compound; space group; system; experiment; theory; remark; result
Sr2MgGa3; Cm; -; -; DFT (r2SCAN); -; "Wulff-shape surface energy Σγ_hkl A_hkl/ΣA_hkl 0.675 J/m2; surface area fraction of the dominant form on the equilibrium crystal shape 27 %; equilibrium crystal shape (ECS) flatness 1.07; elongation of the Wulff polyhedron 1.23; Wulff crystal sphericity 0.92; formation energy at a particle size of 5 nm -0.301 eV/atom"
CaLaNi2Si2 (10-12); P-3m1; -; -; PET-MAD, on structures that it relaxed and DFT didn't; on (10−12), nearest to Ni; "ΔE‡(NH3* dissociation, MLIP//MLIP) 0.76 eV; transition-state energy for NH3 dissociation (MLIP energies and geometries) -0.05 eV; E_ads(dissociated NH3, adjacent fragments, MLIP//MLIP) -0.99 eV"
HfZr2N; Cmc21; -; -; r2SCAN+rVV10; -; "elongation of the Wulff polyhedron 1.02; equilibrium crystal shape (ECS) flatness 1.105; surface area fraction of the dominant form on the equilibrium crystal shape 34 %; Wulff-shape surface energy Σγ_hkl A_hkl/ΣA_hkl 2.27 J/m2; formation energy at a particle size of 5 nm -0.749 eV/atom; Wulff crystal sphericity 0.95"
Ta11Al4; P42/mnm; -; -; DFT (r2SCAN); -; "D_calc 13.45 g/cm^3; ΔE vs. competing phases 42 meV per atom; atomisation energy per atom 6.95 eV/atom; density of states at the Fermi energy 0.89 per eV per atom"
WB4; P63/mmc; -; -; DFT-PBEsol; -; net magnetic moment μ 0.00 Bohr magnetons per atom
MgZn2S3; Cc; neutral Zn vacancy, Zn-rich; -; DFT (r2SCAN); -; formation energy E_f 4.82 eV
Mn3Ga2O8 (11-1); C2/m; -; -; r2SCAN+U+rVV10; -; surface energy 1.00 J/m2
DyGa; Cmcm; -; -; r2SCAN+rVV10; 4f moments left out; net magnetic moment μ 0.12 Bohr magnetons per atom
Zn15SnGe16As8P24; P1; (01-1) surface; -; DFT (r2SCAN); -; surface energy 0.78 J/m2
Sc3HfTa2N6; Cmcm; (011) surface; -; DFT (r2SCAN); -; WF 3.87 eV
Cu2GeSeS2; Imm2; -; -; DFT (r2SCAN); -; net magnetic moment μ 0.00 Bohr magnetons per atom
Rh2CoSn; I4/mmm; -; -; DFT (r2SCAN); -; ΔEf -0.27 eV/atom
ZnGeAsP; Cc; -; -; DD-r2SCANH with spin-orbit coupling; -; calculated E_gap 1.51 eV
ZrOsGe; P-62m; -; -; DFT (r2SCAN); -; net magnetic moment μ 0.00 Bohr magnetons per atom
B6As; R-3m; -; -; r2SCAN+rVV10; -; "elongation of the Wulff polyhedron 1.08; equilibrium crystal shape (ECS) flatness 1; surface area fraction of the dominant form on the equilibrium crystal shape 47 %; Wulff-shape surface energy Σγ_hkl A_hkl/ΣA_hkl 2.57 J/m2; formation energy at a particle size of 5 nm -0.020 eV/atom; Wulff crystal sphericity 0.93"
natisite-type Li2TiSiO5; -; -; -; r2SCAN+rVV10; -; K0 118 GPa
Ca3Pd2Al9 (010); Immm; -; -; r2SCAN+rVV10; -; surface energy 1.19 J/m2
SrCu2GeS4; P3221; -; -; hybrid DFT (HSE06); -; net magnetic moment μ 0.00 Bohr magnetons per atom
Ac6PuO12; R-3; -; -; DFT (r2SCAN); -; volume per atom 18.2 Å3/atom
Ba4CaCuSi8B4O28; Fmm2; -; -; DFT (r2SCAN); -; ΔEf -2.99 eV/atom
Tl6TeO6; R-3; -; -; hybrid DFT (HSE06); -; calculated min. direct gap 2.56 eV
Ta2Nb3C4 (101); C2/m; -; -; DFT (r2SCAN); -; WF 3.82 eV
K2CuVSe4; Fddd; -; -; DFT (r2SCAN); -; r2SCAN electronic dielectric constant 5.44
2H-CuFeO2; P63/mmc; -; CuFeO2 (delafossite, rhombohedral, R-3m): saturation moment per atom 1.25 μB (powder, in a saturating field, 8 K, pulsed-field magnetization); r2SCAN+U; -; net magnetic moment μ 0.00 Bohr magnetons per atom